Si2Te (Cmcm) / optB86b-vdW / volume 25.8 Å³/atom
orthorhombic LaO3Rh, (210) slab / r2SCAN / surface energy 1.67 J/m2
MnPd6Sb (P4/mmm), (201) slab / r2SCAN / adsorption energy of C by r2SCAN 3.225 eV / adsorption energy of CH3 by r2SCAN 0.98 eV / adsorption energy of C less that of CH3 by r2SCAN 2.24 eV
AlCuOS (P21/c), neutral vacancy on the Cu sublattice, copper-rich environment / r2SCAN / formation energy 0.13 eV
MnCo2 (P-3m1), interstitial C / r2SCAN / binding energy of one added C atom -1.21 eV / volume that one added C atom takes up 6.6 Å³ / change of the cell's net moment with one C atom added -1.06 μB
Hg8O16TiZn7 (C2/m) / r2SCANh / net magnetic moment 0.00 μB/atom
SiAs (P-3m1) / the RPA on parting layers (on PBEsol's orbitals, with r2SCAN+D4's spacing and relaxation) / exfoliation energy by the RPA 15.8 meV/Å²
LaAg2Ga3 (P6/mmm), (20-21) surface / r2SCAN / work function 3.79 eV
Ca4MgFe8O17 (P1) / r2SCAN+U+rVV10 (remark: the magnetic order is undecided) / largest atomic moment 3.96 μB / magnetisation 0.33 T / lead of parallel spins over the best other order -139 meV per magnetic atom
C36 MgNi2 (P63/mmc), (10-10) surface / r2SCAN / adsorption energy of whole CO2 in r2SCAN -1.68 eV
As2BaGa2 (P2/m) / r2SCAN / density 5.45 g/cm³ / energy above competing phases 23 meV/atom / cohesive energy 3.48 eV/atom; vs experiment: As2BaGa2 (phase not stated): density 5.53 g/cm³ (200 K, calculated from X-ray cell)
Ag16BiIn15Se16S16 (C2) / HSEsol / net magnetic moment 0.00 μB/atom
I5PSr4 (C2/m) / an estimate of Ce³⁺'s light (r2SCAN+U ΔSCF and a learned potential's force constants) / estimated Stokes shift of Ce³⁺ 0.22 eV / estimated width of each of Ce³⁺'s two emission bands at 300 K 182 meV
Au3BaPd2 (P6/mmm), (21-31) slab / r2SCAN / work function 4.03 eV
Cd5HgO6 (C2/m), pH: 7 / a Pourbaix diagram (r2SCAN, with tabulated energies of ions and oxides) / driving force to decompose in water at pH 7 and 1.23 V 0.22 eV per atom / share of its atoms other than O and H that dissolve or leave as gas at pH 7 and 1.23 V 100 % / volume of the solids with oxygen that it turns into at pH 7 and 1.23 V, over its own 0.0
MgGeP2 (I-42d) / r2SCAN / static permittivity that screens a point charge 10.6
Co5O8 (F-43m) / r2SCAN / largest atomic moment 2.64 μB / magnetisation 0.46 T / size of the spin polarisation at Fermi level 100 % / lead of parallel spins over the best other order 54 meV per magnetic atom
Ca2O3Ra (P-3m1) / r2SCAN / formation energy -2.86 eV/atom
Al4C4Th (I4/m) / r2SCAN / formation energy -0.33 eV/atom
InPd4Sb (Pnma), neutral vacancy on the Sb sublattice / r2SCAN / change of the net moment by a vacancy 0.00 μB
alpha-N4Si3 (P31c), (0001) slab / r2SCAN+rVV10 / semilocal electron affinity 1.75 eV / semilocal ionisation energy 7.06 eV; vs experiment: N4Si3 (amorphous): electron affinity 2.1 eV
GaP3Sr3 (Cmce), (100) slab / r2SCAN / surface energy 0.51 J/m2
BNiRh2Y (P4/mmm), (211) slab, NSP calculation / r2SCAN / work function 3.94 eV
SnTa (P213), (201) slab / r2SCAN / work function 4.28 eV